Calculated properties

* AgSn in Pm-3m, on the lattice of AgPb: MACE-MPA-0 (machine-learned potential) single-crystal elastic constant C11 36.62 GPa, single-crystal elastic constant C12 38.50 GPa, single-crystal elastic constant C44 4.30 GPa
* LaYSc2O6 in Cm, +2.25% uniaxial strain along [100]: DFT-LDA CBM effective mass 1.40 m_e
* orthorhombic TiNiSi in Pnma, at 9 GPa: DFT (PBEsol) volume per atom 12 A^3/atom; vs lab value: TiNiSi (Pnma) at ambient pressure: volume 13.19 Å³/atom (diffraction)
* LiSbOS in R3m: r2SCAN meta-GGA computed minimum vertical band gap 2.263 eV
* intermetallic TiW4 in Fmmm: DFT (PBEsol) distance from tungsten to the furthest atom in its first coordination sphere 2.737 Å
* ordered InGa0.5Al0.5Se3 in R3: DFT (PBEsol) volume per atom 23 A^3/atom
* h-BN in P63/mmc, -2.4% uniaxial strain along [1-100]: HSEsol computed minimum vertical band gap 4.839 eV; vs lab value: BN (hexagonal layered, P63/mmc): smallest direct gap 6.36 eV (film, 300 K, photocurrent excitation spectroscopy)
* intermetallic WMn3Zn4 in P4/mmm: r2SCAN meta-GGA density of electronic states g(E) within roughly 0.2 eV on either side of the Fermi level 0.528 states/eV per atom, spin polarisation of the electronic states near the Fermi level -14.21 %, highest spin moment of any atom 3.564 μ_B
* Li8NbO6 in R-3: PET-OMat-S (machine-learned potential) volume per atom 9 A^3/atom
* ordered CaSe0.5Te0.5 in R3m: MACE-MPA-0 (machine-learned potential) volume per atom 41 A^3/atom
* ScYN2 (scandium yttrium nitride) in C2/m: DFT (PBEsol) volume per atom 13 A^3/atom
* ordered Zr0.5Ti0.5Sn in Pmn21, -2.25% biaxial strain in the (010) plane: r2SCAN meta-GGA lattice constant a 4.142 Å, lattice constant b 7.496 Å, c-axis lattice parameter 5.486 Å, density 7.340 g cm⁻³, mean distance to the closest neighbouring atom 2.801 Å, shortest bond length from Zr to its first coordination sphere 2.864 Å
* CrNbO4 in I-4m2: vdW-DF-C09 (remark: doubtful) density of electronic states g(E) within roughly 0.2 eV on either side of the Fermi level 0.124 states/eV per atom, spin polarisation of the electronic states near the Fermi level 63.87 %
* TiO2-II in Pbcn, +0.8% uniaxial strain along [001]: GFN1-xTB (tight binding) (remark: doubtful) CBM effective mass 3.97 m_e; vs lab value: unstrained TiO2 (anatase, I41/amd): electron mass 1 m_e (single crystal)
* Na5Mn6O12 (sodium manganese oxide) in P1: r2SCAN meta-GGA highest spin moment of any atom 3.750 μ_B
* VRuSi (vanadium ruthenium silicide) in F-43m: DFT (PBEsol) lattice constant a 5.659 Å, density 6.600 g cm⁻³, mean distance to the closest neighbouring atom 2.450 Å